With DFT-PBE, we obtain for the (110) surface of HfZrN2 (space group P4/mmm) (11.3 Å film) a D(E) averaged from about 0.2 eV below to about 0.2 eV above EF of 0.309 states/eV per atom. Calculations on SrCdF4(11-20) surface (space group R-3m, no. 166) (film thickness 4.0 Å) with DFT (LDA) yield an EA of 3.10 eV. In the lab, bulk ZrO2 (monoclinic, P21/c) shows a smallest direct gap of 5.3 eV (electron energy loss spectroscopy). With DFT-r2SCAN, we obtain for rutile-type zirconia(001) surface (film thickness 8.1 Å) a calculated minimum direct band gap of 3.553 eV. With DFT-r2SCAN, we obtain for Ti5SiN8 (space group I-4) an a of 7.012 Å and a c lattice constant of 6.916 Å. With DFT-PBEsol, we obtain for TiGeO4 (space group Cmmm, no. 65) a volume per atom of 9.9 Å³/atom. Calculations on NiCoB2(001) surface (space group P2_1/m, no. 11) (film thickness 5.3 Å) with DFT-PBEsol yield a surface formation energy of 2.61 J m⁻². With DFT-PBE, we obtain for orthorhombic lithium magnesium nitride(001) surface (film thickness 7.5 Å) an EA of 2.64 eV. Calculations on Li4Al3GaO8 (space group C2, no. 5) with DFT-PBEsol yield a LiAlO2–LiGaO2 mixing energy (P41212 endmembers as reference) of 2.658 meV/atom. Calculations on the P_Cl[0] defect in a sheet of WPCl (36-atom host supercell) with DFT (LDA) (remark: doubtful) yield a total spin magnetic moment of the cell of 0.000 μB. In the lab, bulk PbS0.5Se0.5 (alloy, Fm-3m) shows a band gap of 0.33 eV (300 K). Calculations on the (110) surface of Pb2SSe (space group P4/mmm) (11.9 Å film) with HSE03 yield a calculated minimum direct band gap of 1.299 eV. Calculations on Hg2Zn8SeS5Te4 (space group R3m) with Stillinger-Weber (force field) yield an isotropic shear modulus μ (Hill approximation) of 28.79 GPa, a modulus of elasticity (Hill average) of 78.02 GPa, a C11 of 150.4 GPa, a C12 of 78.55 GPa, a C13 of 62.86 GPa and a C33 of 112.3 GPa. In the lab, SiO2 (amorphous) shows an ionisation energy of 9.4 eV. With PBEsol+D3, we obtain for the (0001) surface of low quartz (silica) (film thickness 9.1 Å) an E_vac − E_VBM of 8.45 eV. Calculations on H4Pb2CuO4Br2 (space group P4mm) with SevenNet-0 (machine-learned potential) yield a compression modulus of 27 GPa. Calculations on ZnHfO2F2 (space group Cm, no. 8) with DFT-PBEsol yield a volumetric mass density of 7.923 g cm⁻³, a nearest-neighbor distance averaged over all atoms of 2.115 Å and an average distance between Zn and its 8 nearest neighbours of 2.304 Å. With DFT-r2SCAN, we obtain for GaAlNP(11-20) surface (space group R3m, no. 160) (film thickness 10.3 Å) a calculated minimum direct band gap of 0.581 eV. With DFT-PBEsol, we obtain for the N_O defect (next to 3 Si) in SnSi3O8 (space group C2/m, no. 12) (x_N = 12.5%) a calculated widest gap in the density of states around EF of 1.466 eV and a calculated HOMO-LUMO energy gap ΔEHL of 0.593 eV. Calculations on the Zn_Li defect (3-fold site) in LiCaSn (space group P-6m2, no. 187) (1/12 substitution) with DFT-r2SCAN yield an energy of substitution of -0.03 eV. With WC, we obtain for NbMo2TiN4 (space group P2/m, no. 10) a D(E) averaged from about 0.4 eV below to about 0.4 eV above EF of 0.334 states/eV per atom. With HSE06@PBE, we obtain for GaAlN2(100) surface (space group Pmn2_1, no. 31) (film thickness 4.7 Å) a calculated energy band gap of 2.89 eV. As measured, SiC (hexagonal, P63mc) has a mean surface energy of 3 J/m². Calculations on silicon carbide(11-20) surface (space group P3m1, no. 156) (film thickness 7.7 Å) with DFT-PBE (remark: doubtful: it includes the strain energy of another functional's geometry) yield a surface formation energy of 2.60 J m⁻². Calculations on the (001) surface of CaC2 (space group I4/mmm) (9.5 Å film) with DFT-r2SCAN yield a nearest-neighbor distance averaged over all atoms of 1.685 Å, a film thickness (nucleus to nucleus) of 7.592 Å and a minimum interatomic distance of 1.253 Å. Calculations on the V_Al[0] defect (site 2 of 2) in In2GaAl3As6 (space group C2/m, no. 12) (36-atom supercell, elemental reference states) with r²SCAN+rVV10 yield a defect formation energy of 1.20 eV. With DFT-PBE, we obtain for RuPdSi4 (space group R-3m) a volume per atom of 15.8 Å³/atom. In the lab, BN (phase not stated) shows a static permittivity of 4 (ceramic, at 1 MHz). Calculations on w-boron nitride (space group P6_3mc, no. 186) with DFT-PBEsol yield a low-frequency dielectric constant of 6.8. Calculations on HfPtTe4 (space group C2/m, no. 12) with PBE+D3(BJ) yield a ΔEf of -0.46 eV atom⁻¹. Calculations on HfSi2C3(110) surface (space group Cmc2_1, no. 36) (film thickness 14.9 Å) with DFT-PBEsol yield an E_vac − E_VBM of 3.68 eV. With DFT-PBE, we obtain for the Te_Sb defect in Ga3PAsSb (space group P3m1, no. 156) (1/4 substitution) a D(E) averaged from about 0.4 eV below to about 0.4 eV above EF of 0.144 states/eV per atom. Calculations on titanium orthosilicate(100) surface (space group Cmmm, no. 65) (film thickness 15.7 Å) with DFT-PBE yield an EA of 6.57 eV. When FeSi (P213) is measured, the band gap is 0.06 eV (electrical transport). With HSEsol, we obtain for B20 iron monosilicide a calculated energy band gap of 1.45 eV. As measured, InSb (F-43m) has a volume of 33.85 Å³/atom (diffraction). With MACE-MPA-0 (machine-learned potential), we obtain for zinc-blende indium antimonide (space group F-43m, no. 216) a volume per atom of 36.1 Å³/atom. Calculations on a free-standing 2D crystal of NiClI (space group R3m, no. 160) (2L) with r²SCAN+rVV10 yield a magnetic moment per atom of 0.66 μ_B/atom. Calculations on As substituting for Sb in ZrTiAl2Sb2 (space group F222) (12.5% As) with rev-vdW-DF2 yield a D(E) averaged from about 0.4 eV below to about 0.4 eV above EF of 0.468 states/eV per atom.